Computed values

- maximum microcline (AlKSi₃O₈): HSE06 calculated band gap E_g 6.83 eV
- HfZrO in P21/c: r2SCAN calculated band gap E_g 0.00 eV
- C15 Zn₂Zr in Fd3̄m: r2SCAN calculated band gap E_g 0.00 eV; vs measured: band gap = 0 eV (a metal, no gap)
- InBe₂Zr₂ in P4/mbm: r2SCAN calculated band gap E_g 0.00 eV
- HgCsI₃ in C2/m: HSE06 calculated band gap E_g 2.78 eV
- La₄SrSi₃O₁₃ in P6₃: HSE06 calculated band gap E_g 6.47 eV
- Al₂Co₄FeCr in R3̄m: r2SCAN calculated band gap E_g 0.00 eV
- Na2W2O7 in Cmc21: r²SCANh calculated band gap E_g 3.47 eV
- Ti₂Si₂O₇ in C2/m: HSE06 calculated band gap E_g 3.17 eV
- NbTiKO₅ in Pnma: HSE06 calculated band gap E_g 4.47 eV; vs measured: band gap = 3.6 eV (powder)
- brannerite-type CuV2O6 in C2/m: HSE06 calculated band gap E_g 3.27 eV
- rosiaite-type calcium metaantimonate: HSE06 calculated band gap E_g 4.82 eV; vs measured: band gap = 3.6 eV (layered structure)